{"compound": "Fr2K4Fe2O5", "space_group": "C2/m", "method": "r2SCAN+U", "energy above hull [meV/atom]": 0.0, "density [g/cm³]": 4.69, "formation energy with spin-orbit coupling [eV/atom]": -1.467}
{"compound": "BiLiMgO4", "space_group": "Imma, orthorhombic", "method": "r2SCAN", "field gradient Vzz (Li) [×10²¹ V/m²]": -0.026, "field gradient's asymmetry (Li)": 0.16, "quadrupole coupling size (Li) [MHz]": 0.025, "highest NQR line (Li) [MHz]": 0.012, "field gradient Vzz (Bi) [×10²¹ V/m²]": -42.0, "field gradient's asymmetry (Bi)": 0.54}
{"compound": "C24H16O4", "space_group": "C2, monoclinic", "method": "HSE06", "computed least direct gap [eV]": 3.72, "computed band gap with spin-orbit coupling [eV]": 3.70}
{"compound": "BaPt2InSn", "space_group": "P21/m", "method": "r2SCAN", "mean Bader basin volume (Ba) [Å³]": 25.5, "mean Bader basin volume (Pt) [Å³]": 27.2, "mean Bader basin volume (In) [Å³]": 21.1, "mean Bader basin volume (Sn) [Å³]": 20.9}
{"compound": "CuMg6Pt5", "space_group": "P2/m, monoclinic", "method": "r2SCAN", "unscreened plasma energy of free electrons [eV]": 6.01, "least unscreened plasma energy over polarisations [eV]": 5.15, "lowest plasmon [eV]": 15.73, "plasmonic quality −ε1/ε2 at 633 nm": 0.68, "sunlight absorbed by an opaque piece [%]": 29, "daylight through a 10 nm film [%]": 27}
{"compound": "In8PtSc2", "space_group": "P4/mmm, tetragonal", "method": "r2SCAN", "shear modulus [GPa]": 24.7, "Young's modulus [GPa]": 66.6, "Poisson ratio": 0.35, "density [g/cm³]": 8.08, "hydrostatic bulk modulus [GPa]": 73.3, "universal anisotropy index": 0.25}
{"compound": "AsMnNi5", "space_group": "P4/mmm, tetragonal", "method": "r2SCAN", "electrons per atom (filled shells, As 4p)": 3.8, "band centre from the Fermi level (filled shells, As 4p) [eV]": -5.20}
{"compound": "NbNiIrGa", "space_group": "I-4m2", "method": "r2SCAN", "states at Fermi level with spin-orbit coupling [per eV per atom]": 0.13}
{"compound": "BaNa2O4Si", "space_group": "I-42m, tetragonal", "method": "r2SCAN", "mean Bader charge (Na) [e]": 0.86, "mean Bader charge (Ba) [e]": 1.58, "mean Bader charge (Si) [e]": 3.29, "mean Bader charge (O) [e]": -1.65}
{"compound": "La6Sn2Si", "space_group": "Amm2", "method": "r2SCAN", "Curie Weiss temperature [K]": 37}
{"compound": "C12H12BiI3N2", "space_group": "P-1, triclinic", "method": "r2SCAN+rVV10 shifted to the HSE06 gap", "refractive index at long wavelengths": 2.00, "electronic permittivity": 3.98, "refractive index at 589 nm": 2.09, "birefringence at long wavelengths": 0.194, "birefringence at 589 nm": 0.246, "Abbe number": 13}
{"compound": "EuCuScS3", "space_group": "P21/m", "method": "HSE06", "computed least direct gap [eV]": 1.05, "experimental value": "EuCuScS3 (Cmcm): band gap 1.63 eV (powder, diffuse reflectance)"}
{"compound": "BaSrAg2H6", "space_group": "C2/c", "method": "HSE06", "computed least direct gap [eV]": 1.46, "computed band gap with spin-orbit coupling [eV]": 1.23}
{"compound": "AlAu3Sr2", "space_group": "Fmmm, orthorhombic", "method": "r2SCAN", "states at the Fermi level [per eV per atom]": 0.56}
{"compound": "CrI6RbV", "space_group": "P312, trigonal", "method": "r2SCAN+U+rVV10 shifted to the HSE06 gap", "computed onset above band gap [eV]": 0.03, "onset of direct absorption at 10 per μm [eV]": 1.88, "direct absorption at 589 nm [per μm]": 1.2, "efficiency of an ideal solar cell 0.5 μm thick by direct absorption [%]": 23.4}
{"compound": "CuNNb3", "space_group": "Cmcm, orthorhombic", "method": "r2SCAN", "field gradient Vzz (Cu) [×10²¹ V/m²]": 4.12, "field gradient's asymmetry (Cu)": 0.99, "quadrupole coupling size (Cu) [MHz]": 21.9, "highest NQR line (Cu) [MHz]": 12.6, "field gradient Vzz (N) [×10²¹ V/m²]": -1.08, "field gradient's asymmetry (N)": 0.38}